Mg2Si [Fm-3m], neutral Mg vacancy, 48-atom cell, Si-rich by PBEsol (remark: doubtful) -> formation energy 1.6 eV
(001) Rh2Ni3 surface [Immm], film thickness 12.8 Å by WC -> computed band gap 0.0 eV
In3AlAs2Sb2 [P3m1], Te substituting for Sb (site 2 of 2), 1 in 8 by PET-MAD-S 1.6+D3(BJ) (machine-learned potential) -> substitution energy -0.5 eV
HfV3In2C2 [P3m1], (11-20) surface, 4.6 Å film by PBEsol -> work function 3.9 eV
(001) RhNbO4 surface [P2/c], film thickness 5.1 Å by HSE06 -> ionization energy 6.7 eV
Pt2ZnGa2 [P-3m1] by r2SCAN+SOC -> formation energy -0.6 eV per atom
(100) CaIrP surface [I41md], film thickness 8.3 Å by r2SCAN -> mean distance to the nearest neighbour 2.474 Å, distance between the film's outermost nuclei 6.809 Å, shortest distance between two atoms 2.196 Å
(101) CrPt5 surface [P4/mmm], film thickness 10.6 Å by PBEsol (remark: doubtful: the cells may be in different spin or electronic states, so their differences needn't come from the stated change) -> magnetic moment 0.0 μB per atom
BaCu3O4 [Cmmm] by r2SCAN -> largest spin moment on one atom 0.567 μB
(100) Ba3Pd2Ga2 surface [Immm], film thickness 8.7 Å by HSE06 -> computed band gap 0.0 eV
Ga3Al3P4As2 [P-4m2], Hg substituting for Ga (next to 4 As), 1 in 12 by WC (remark: doubtful) -> net spin moment of the cell 0.004 μB, largest spin moment on one atom 0.000 μB
perovskite YGaO3 [Pnma] by DD-RSH-CAM -> computed widest gap near the Fermi level 6.936 eV, computed gap between filled and empty levels 6.936 eV
L12 Au3Cu, Rh-for-Au substitution, substitution level 1/24 by MACE-MPA-0 (machine-learned potential) -> substitution energy 0.3 eV
GaAl5As4Sb2 [P3m1], Zn-for-Al substitution (site 2 of 5), substitution level 1/20 by PBEsol -> computed gap between filled and empty levels 0.000 eV
Hg2Zn3S5 [Imm2], (100) surface, 7.8 Å film by BEEF-vdW -> ionization energy 6.2 eV
GdAg2 [I4/mmm], Zr substituting for Gd, 1 in 9 by PBEsol -> substitution energy 0.7 eV
(100) KHSe3 surface [P-1], film thickness 6.3 Å by PBEsol -> surface energy 0.2 J/m²
CrSCl [Pmmn], neutral S-on-Cl antisite, supercell of 24 atoms by rVV10 -> computed widest gap near the Fermi level 0.389 eV, computed gap between filled and empty levels 0.389 eV
SrMg2Rh [Cmcm], In substituting for Mg, 1 in 16 by r2SCAN -> lattice constant a 4.337 Å, lattice constant b 11.23 Å, lattice constant c 8.027 Å, mean distance from the doped site to its 6 nearest neighbours 2.904 Å, change in volume per atom -0.144 %
Pd2Au2Ag3 [C2/m], (110) surface, 11.0 Å film by HSE06 -> computed band gap 0.0 eV
V6RhNi [Pm-3] by HSE12 -> volume 13 Å³ per atom
triclinic CuWO4 [P-1] by LDA+U (remark: not the ground state) -> largest spin moment on one atom 0.000 μB; vs lab value: ordered moment = 0.67 μB (triclinic cuproscheelite, for Cu)
BaTiSe3 [P3m1], As-for-Se substitution (9-fold site), 5.56% As doping by PBEsol -> computed widest gap near the Fermi level 0.385 eV, computed gap between filled and empty levels 0.000 eV; vs lab value: undoped BaTiSe3 (P31c): band gap = 0.2 eV (lowest absorption edge in polarised infrared transmission)
TaRu3Ge2, (101) film, about 11 Å thick (on the ordered crystal's own axes), with Ni for the outermost Ru by r2SCAN -> density of states within about 0.2 eV of the Fermi level 0.508 states/eV per atom